DFT results

CdPb4S4Se (space group R3m, No. 160), +2.25% strain along the [11-20] axis, no transverse cell relaxation | GW (G0W0 from r2SCAN) | computed E_g^dir: 0.982 eV
GaSH (space group Amm2, No. 38) | HSEsol | computed E_g^dir: 3.972 eV
MgLa2HfO6 (space group R-3, No. 148) | TPSS | computed E_g^dir: 4.681 eV
Ag3NbS3Se (space group R3m, No. 160) | HSE06 | computed E_g^dir: 2.905 eV | directionally averaged hole effective mass (harmonic mean): 0.738 m0
SnSe (space group I4/m, No. 87), (001) biaxial strain, ε = +1.6% | PBEsol | computed E_g^dir: 1.124 eV; vs expt.: unstrained SnSe (orthorhombic (GeS-type, Pnma)): smallest direct gap = 1.07 eV (single crystal, 20 K, photoreflectance)
HgMgSeTe (space group P-4m2, No. 115) | r2SCAN | computed E_g^dir: 0.881 eV
C12H12S4 (space group P21/c, No. 14) | HSE06+D3(BJ) | computed E_g^dir: 2.422 eV
C18H10Cl2N2 (space group P21/c, No. 14) | HSE06+D3 | computed E_g^dir: 3.014 eV | directionally averaged hole effective mass (harmonic mean): 3.442 m0
Cd2TeSO8 (space group P-4m2, No. 115), at 0.5 gigapascals | DD-PBE0 (remark: doubtful: the cell may not be fully relaxed) | computed E_g^dir: 6.742 eV
NbNO2F6 (space group C2/m, No. 12), at 1 gigapascals | vdW-DF-cx | computed E_g^dir: 3.215 eV
ordered Sn0.375Ge0.625Te (space group Cm, No. 8) | r2SCAN-L (remark: doubtful: the gap is so narrow that the bands may be crossed or inverted) | computed E_g^dir: 0.143 eV
Pb4GaTaO8 (space group Cmmm, No. 65), lattice fixed to that of Ba4GaTaO8 | HSE06 | computed E_g^dir: 2.923 eV | median photon energy of the optical transitions: 6.393 eV
Li6Sr4TaNbN8 (space group C2, No. 5) | PBEsol | computed E_g^dir: 2.742 eV
C18H14O2Se2 (space group P-1), +0.75% biaxial strain in the (010) plane | DD-r2SCANH (remark: doubtful: the k-mesh, or the interpolation on it, may be too coarse) | computed E_g^dir: 1.634 eV
ilmenite LiNbO3 | PBEsol | computed E_g^dir: 3.953 eV; vs expt.: LiNbO3 (R3c): smallest direct gap = 4.0 eV (single crystal, 298 K, direct transition)
C3S2 (space group Cmce, No. 64) | PBEsol+D3(BJ) | computed E_g^dir: 1.929 eV
Hg3Zn5S7Se (space group P3m1, No. 156) | B1WC | computed E_g^dir: 1.325 eV
C2H6IP (space group Pbca, No. 61) | HSE06+D3 | computed E_g^dir: 4.083 eV
SnPt2S2Se4 (space group P3m1, No. 156) | HSE06 (remark: doubtful) | computed E_g^dir: 1.462 eV
SrBi2TiO6 (space group R3, No. 146) | DD-r2SCANH | computed E_g^dir: 4.409 eV
GeSn2Zn3O6 (space group P4mm, No. 99), lattice fixed to that of CdSn2Zn3O6 | HSE06 | computed E_g^dir: 2.832 eV
C8O4Se2 (space group Pca21, No. 29) | revPBE0+SOC | computed E_g^dir: 3.042 eV
RbGeCl3 (space group R-3, No. 148) | evGW0@r2SCAN | computed E_g^dir: 7.027 eV; vs expt.: RbGeCl3 (P21/m): optical gap = 3.9 eV (powder, UV-visible absorption edge)
Al7Sb5As2 (space group R3m), at 1.5 GPa | HSE06 | computed E_g^dir: 1.221 eV
C31H19N3 (space group Cc), at 3 GPa | RS-DDH | computed E_g^dir: 3.716 eV
matlockite-type BiOBr, (001) biaxial strain, ε = -1.5% | PBEsol+D3(BJ) | computed E_g^dir: 2.655 eV; vs expt.: unstrained BiOBr (P4/nmm): smallest direct gap = 3.0 eV (293 K, optical absorption)
full-Heusler TiRu2Si, -0.5% uniaxial strain parallel to [110] | r2SCAN (remark: doubtful: the gap is so narrow that the bands may be crossed or inverted) | computed E_g^dir: 0.652 eV
Sr3V2O8 (space group C2/m, No. 12), lattice fixed to that of Ca3V2O8 | HSE06 | computed E_g^dir: 5.528 eV; vs expt.: unstrained Sr3V2O8 (R-3m): optical gap = 3.75 eV (powder, diffuse reflectance edge)
monoclinic AlNbO4 (space group C2/m), +0.75% uniaxial strain along [010] | HSE06 | computed E_g^dir: 5.450 eV | strain energy: 0.583 meV atom⁻¹ | σ_uniaxial (tensile > 0): 2.137 GPa
baddeleyite-type TiO2 (space group P21/c), +1% uniaxial strain along [010] | GLLB-SC | computed E_g^dir: 4.414 eV; vs expt.: unstrained TiO2 (anatase, I41/amd): smallest direct gap = 3.5 eV
Ga5P2As2Sb (space group C2, No. 5) | M11 | computed E_g^dir: 5.543 eV
ordered Si0.5Ge0.1Sn0.4 (space group R3m, No. 160), (10-10) biaxial strain, ε = +0.5% | MS0 | computed E_g^dir: 0.233 eV